r2SCAN+rVV10 predicts that BaCaCdSb₂ (Cmc2₁) has a formation energy of -1.1 eV/atom. r2SCAN+rVV10 predicts that CsMoCl4 (P4/mbm) has a formation energy of -1.6 eV/atom. PBE+U gives ZnCo₄O₅ (I4̄) a formation energy of -1.3 eV/atom. rev-vdW-DF2 predicts that Ca2N (R-3m) has a formation energy of -0.9 eV/atom. r2SCAN gives PaNi₂BC₂ (I4mm) a formation energy of -0.3 eV/atom. r2SCAN predicts that Nd3Pd3Bi4 (R3) has a formation energy of -0.9 eV/atom. HSE06 gives Rb₃PdH₃ (P4/mbm) a formation energy of -0.3 eV/atom. r2SCAN gives Rb₃Er(PO₄)₂ (P3̄m1) a formation energy of -2.8 eV/atom. PBE predicts that CsSiBO₄ (P6₃mc) has a formation energy of -2.4 eV/atom. r2SCAN predicts that phosphoryl nitride (Pmn2₁) has a formation energy of -1.0 eV/atom. Measurements on PON (alloy, I-42d) find a formation enthalpy of -371.7 kJ/mol (298 K, high-temperature solution calorimetry in sodium molybdate melt). r2SCAN predicts that LaBiF6 (P-6m2) has a formation energy of -3.5 eV/atom. r2SCAN predicts that TaV₂AsO₈ (Imm2) has a formation energy of -2.4 eV/atom. r2SCAN predicts that NaBPO₄F (P2₁) has a formation energy of -2.6 eV/atom. r2SCAN+rVV10 predicts that TlSbTe2 (R-3m) has a formation energy of -0.2 eV/atom. PBE predicts that Ce₃Ni₂Si₈ (Cmmm) has a formation energy of -0.6 eV/atom. PBE gives Co₂FeSi (Fm3̄m) a formation energy of -0.4 eV/atom. Measurements on it find a formation enthalpy of -154 kJ/mol (powder, 298 K, high-temperature direct synthesis calorimetry). PBE gives Sr₄MnO₅ (Pmmm) a formation energy of -2.5 eV/atom. r2SCAN+rVV10 gives Cs₂CuF₄ (P2₁/c) a formation energy of -2.5 eV/atom. r2SCAN+D4 gives chalcostibite CuSbS2 (Pnma) a formation energy of -0.3 eV/atom. In experiments on it, the formation enthalpy is -119 kJ/mol (298 K, EMF). r2SCAN gives NaLi₂Mg₃N₃ (I4̄m2) a formation energy of -0.6 eV/atom. r2SCAN predicts that Zr₄MoCoSi₂ (I4/mcm) has a formation energy of -0.6 eV/atom. HSE06 predicts that Ba₃Er₄O₉ (R32) has a formation energy of -3.3 eV/atom. PBE gives Co₃Ni (Pm3̄m) a formation energy of 0.0 eV/atom. r2SCAN gives LiY₂B₆ (P6/mmm) a formation energy of -0.4 eV/atom.